Computed values

Experimentally, CdSe (P63mc) has a volume of 28.05 Å³/atom (diffraction).
Q: What does DFT-r2SCAN give for CdSe [Fm-3m, No. 225]?
A: The mean atomic volume is 23.1 A^3/atom.

Task: estimate the DFT-PBEsol result for SnGeTe<sub>2</sub> [C2/m, No. 12] (C2/m ordering).
Answer: density ρ 6.533 g/cc, ⟨d<sub>NN</sub>⟩ 2.993 angstrom, lattice parameter a 7.487 angstrom, b-axis length 12.94 angstrom, lattice constant c 7.453 angstrom and β (conventional cell) 109.4 °

Task: estimate the DFT (LDA) result for Al<sub>10</sub>RhTi<sub>5</sub> [P4mm, No. 99].
Answer: theoretical E<sub>g</sub> 0.00 eV

Experimentally, CoFe0.5Al0.5 (Pm-3m) has an ordered moment of 2.68 μB (film, 10 nm, for Fe, 300 K, XMCD sum rules).
Task: estimate the DFT-PBE result for Co2FeAl [Fm-3m] (+1.5% uniaxial strain along [001], other dimensions held).
Answer: mean Fermi speed 6.320 10⁵ m/s, largest local spin magnetic moment μ<sub>spin</sub> 2.752 μ_B, E<sub>strain</sub> 1.743 meV/atom and tension-positive uniaxial stress 3.793 GPa